Calculated properties

| formula | symmetry | case | theory | remark | result | experimental value |
|---|---|---|---|---|---|---|
| Sc4Zr3NbN8 (scandium zirconium niobium nitride) | I4/mmm, no. 139 | - | DFT-r2SCAN | - | ΔHf -2.0 eV/atom | - |
| GeLi3MgP3 | Cm, no. 8 | - | DFT-r2SCAN | - | mean atomic volume 18 A^3/atom | - |
| As2SeTe2 | R-3m, no. 166 | temperature: 600, bands: hse06, carriers: holes, doping: 19 | strained cells' stresses (r2SCAN+rVV10) | - | longitudinal elastic constant cl (input to AMSET) 67 GPa | - |
| NdBiBr | P4/nmm | - | r2SCAN+rVV10 | 4f moments left out | magnetic moment per atom 0.0 μB per atom | - |
| SrHgO2 | R-3m | - | DFT-r2SCAN | - | mean atomic volume 20 A^3/atom | SrHgO2 (P3221): volume = 20.14 Å³/atom (diffraction) |
| Bi2Ti2O7 (bismuth titanium oxide) | P32, no. 145 | - | r2SCANh | - | ΔHf -2.4 eV/atom | - |
| Zn3Sb2Se6 | I-43m | temperature: 900, bands: hse06, carriers: electrons, doping: 19 | perturbation theory (r2SCAN) | - | electronic contribution to the dielectric constant as entered in AMSET 6.3 | - |
| wurtsalt ZnZrN2 | P3m1 | - | r2SCANh | - | magnetic moment per atom 0.0 μB per atom | - |